DFT-PBEsol gives AgMnInTe3 (P1) (-3% biaxial strain in the (100) plane) a volume of 30.8 A^3/atom.
DFT-r2SCAN predicts that YHf2Al6 (P6/mmm) has a volume of 18.4 A^3/atom.
DFT-PBEsol gives MnZn3O4 (P-43m) a volume of 12.0 A^3/atom.
HSE12s gives CoCuGa2 (I-4m2) a volume of 12.5 A^3/atom.
WC predicts that Cd5MgS6 (Cm) (biaxially strained by -3.6% in the (010) plane) has a volume of 23.8 A^3/atom.
DFT-PBEsol predicts that BIn2P2Sb (P3m1) has a volume of 23.1 A^3/atom.
DFT-r2SCAN predicts that Al3As3Ga2Sb2 (Imm2) (biaxially strained by +3% in the (001) plane) has a volume of 26.1 A^3/atom.
DFT-r2SCAN gives Co2ZnZr2 (C2/m) a volume of 15.6 A^3/atom.
DFT-r2SCAN predicts that GaHfPt2 (P6_3/mmc) (biaxially strained by +1.5% in the (11-20) plane) has a volume of 17.3 A^3/atom.
Hartree-Fock predicts that magnesium germanium diarsenide (I-42d) (at 4.5 GPa) has a volume of 24.0 A^3/atom.
rVV10 predicts that SeTa2 (P4/nmm) (biaxially strained by +2% in the (001) plane) has a volume of 20.2 A^3/atom. Experiment gives unstrained SeTa2 (P4/nmm) a volume of 18.67 Å³/atom (diffraction).
DFT-PBEsol predicts that La3LuS4 (Cmmm) has a volume of 23.0 A^3/atom.
HISS predicts that AlCaCu (P-62m) has a volume of 20.4 A^3/atom.
DFT-HSE06 gives CsPS2 (R-3m) a volume of 23.6 A^3/atom.
DFT-PBEsol predicts that Cd4O8SiSn (I-4) has a volume of 14.6 A^3/atom.
PET-OMat-S (machine-learned potential) predicts that AuCu2PdPt (Cm) has a volume of 14.6 A^3/atom.